First-principles data

Task: estimate the PET-OMAD-S (machine-learned potential) result for A15 Nb$_{3}$Si in #223 (+1% biaxial strain parallel to (001)).
Answer: volume per atom 16.4 Å³/atom
Experiment gives unstrained Nb3Si (Pm-3m) a volume of 18.79 Å³/atom (diffraction).

Task: estimate the PBEsol result for tetragonal B$_{2}$NAs in #115 (under 2.5 GPa).
Answer: volume per atom 9.3 Å³/atom

Task: estimate the HSE12s+SOC result for monoclinic Ru$_{3}$Al$_{5}$ in #10.
Answer: volume per atom 15.1 Å³/atom

Q: What does PBEsol give for rhombohedral GaAlB$_{3}$N$_{5}$ in #160?
A: The volume per atom is 7.8 Å³/atom.